DFT results

Task: estimate the optB88-vdW result for WMo3Se3S3Te2 (space group Pm).
Answer: orientationally averaged effective hole mass (harmonic average) 1.640 mₑ and mixing enthalpy with respect to Pm WMo3Se6Te2 and Pm WMo3S6Te2 -2.051 meV per atom

Task: estimate the GGA-PBEsol result for silicon incorporated on the aluminum sublattice in Al1 N3 Sc2 (space group P-3m1) (site fraction 1/4).
Answer: lattice parameter a 3.053 Å, unit cell dimension c 7.501 Å, mean distance between the dopant and its 6 nearest neighbours 2.016 Å and ΔV_atom/V_atom -1.431 %

Task: estimate the GGA-PBEsol result for the (110) surface of zinc-blende SiGe (space group F-43m) (17.6 Å film, hydrogen-capped).
Answer: VBM depth below vacuum 4.38 eV

Q: What does PBE+D3(BJ) give for a two-dimensional crystal of O5 Ta1 V1 (space group P21/m) (2 layers thick)?
A: The average nearest-neighbor distance ⟨dNN⟩ is 1.794 Å, the vertical height h between the lowest and highest atoms is 14.32 Å and the average layer spacing d_avg is 7.089 Å.

Task: estimate the GGA-PBEsol result for tin incorporated on the antimony sublattice in aurostibite (AuSb2) (6.25% Sn doping).
Answer: lattice parameter a 6.665 Å, mean distance between the dopant and its 4 nearest neighbours 2.799 Å and ΔV_atom/V_atom -0.290 %

Task: estimate the MACE-MPA-0 (machine-learned potential) result for selenium incorporated on the bromine sublattice in Bi2 Br1 O4 Y1 (space group P4/mmm) (site fraction 1/4).
Answer: substitution energy 1.85 eV

Q: What does r2SCAN meta-GGA give for the (11-20) face of 4H-ZnS (space group P63mc) (7.6 Å thick film)?
A: The computed Eg (direct) is 3.232 eV.
In the lab, bulk ZnS (4H, P63mc) shows a band gap of 3.85 eV.

Q: What does WC give for a (110) film of NaBi (about 7 Å thick ({100} on the underlying cubic axes), with Pb for the outermost Na) (remark: doubtful)?
A: The mean density of states in a window of roughly ±0.2 eV centred on EF is 0.559 states/eV per atom.

Task: estimate the PBE+D3(BJ) result for the (010) surface of GeSi2N4 (space group P21/m) (7.4 Å film).
Answer: electron affinity 4.67 eV

Q: What does MACE-MPA-0+D3(BJ) (machine-learned potential) give for Pb substituting for Al (site 2 of 4) in Al4Se3S (space group P3m1) (under +3% of biaxial strain in the (0001) plane, 1 in 16)?
A: The substitution energy is 1.04 eV.

Task: estimate the PBE+D3(BJ) result for Fe2 Se1 Te1 (space group P4/nmm).
Answer: magnetic moment per atom 0.94 μB per atom

Task: estimate the HSE06@PBE result for a neutral missing selenium atom in beta-GaSe (space group P63/mmc) (cell size N_atoms = 32) (remark: doubtful).
Answer: computed widest band gap in the vicinity of the Fermi level 0.701 eV
Measurements on undoped GaSe (P63/mmc) find a band gap of 2.0 eV.